Simulation summary

formula & space group & case & measured & method & remark & result \\
\hline
monoclinic MoReS$_3$Se & P2/m & free-standing 2D crystal, 2 layers thick & - & DFT (LDA) & - & work function 4.50 eV \\
tetragonal strontium calcium telluride (SrCaTe$_4$) & P4/nbm & (100) face, 6.8 Å thick film & - & DFT (LDA) & - & calculated electronic band gap 1.15 eV \\
orthorhombic Mg$_4$STe$_3$ & Pmn2$_1$ & arsenic atom occupying a sulfur lattice site (As$_\text{S}$), site fraction 1/4 & - & DFT (LDA) & doubtful: it includes the strain energy of another functional's geometry & substitution energy E$_{sub}$ 3.36 eV \\
tetragonal Al$_2$GeTe & I-42d & (110) face, 10.5 Å thick film & - & DFT-PBEsol & - & surface energy per unit area 0.65 J m-2 \\
cubic Ir$_2$NiGa intermetallic & Fm-3m & cobalt atom occupying an iridium lattice site (Co$_\text{Ir}$), site fraction 1/16 & - & DFT-r2SCAN & - & a-axis lattice constant 5.946 Å; average of the 8 shortest interatomic distances from the doping site 2.518 Å; ΔV$_{atom}$/V$_{atom}$ -0.573 % \\
AgCu8 & C2/m & - & - & DFT-HSE06 & - & calculated electronic band gap 0.00 eV \\
Fe5Pt4Pd & P4/mmm & (110) surface, 3.8 Å film & - & PBEsol+DMFT & - & largest long-lived d-shell local moment in the paramagnetic state 2.901 μ_B; largest instantaneous d-shell magnetic moment 3.014 μ_B \\
InSiTe3 & P-31m & Fe substituting for In, 1 in 6 & - & mBEEF & - & net μ$_{spin}$ per cell 5.002 μ_B; largest atomic spin magnetic moment 3.676 μ_B \\
InGa4Al2As7 & R3m & neutral Al-on-As antisite (site 5 of 7), 42-atom cell, from the pure elements & - & DFT-r2SCAN & - & formation energy E$_f$ 2.76 eV \\
tetragonal Li$_2$EuGeS$_4$ & I-42m & (100) face, 9.7 Å thick film & bulk Li2EuGeS4 (I-42m): band gap 2.54 eV & HISS & - & calculated electronic band gap 2.57 eV \\
tetragonal Ca$_4$MgAg intermetallic & P4/mmm & - & - & DFT-PBEsol & - & DOS within ~0.4 eV of E$_F$ 0.902 states/eV per atom \\
MnCoGe & P63/mmc & (11-20) surface, 6.0 Å film & - & PET-OMat-S (machine-learned potential) & - & surface energy per unit area 1.56 J m-2 \\
trigonal IrCu$_2$ intermetallic & P-3m1 & palladium atom occupying a copper lattice site (Pd$_\text{Cu}$), site fraction 1/18 & - & DFT-r2SCAN & - & a-axis lattice constant 2.645 Å; unit-cell parameter c 6.350 Å; average of the 12 shortest interatomic distances from the doping site 2.647 Å; ΔV$_{atom}$/V$_{atom}$ 0.957 % \\
tetragonal tantalum niobium selenide (TaNbSe$_8$) & P422 & (100) face, 5.9 Å thick film & - & DFT-r2SCAN & - & mean nearest-neighbour (NN) spacing 2.411 Å; slab thickness between the outermost nuclei 4.149 Å; minimum nearest-neighbour distance 2.349 Å \\
tetragonal SrPdAuAsSb & P4/nmm & - & - & DFT-HSE06 & - & mean atomic volume 22.8 Å³ per atom \\
tetragonal Ta$_4$NbW$_{11}$ intermetallic & P-4m2 & neutral tungsten vacancy defect (v$_\text{W}$) (site 1 of 7), supercell of 32 atoms & - & HISS & - & DOS within ~0.4 eV of E$_F$ 0.490 states/eV per atom \\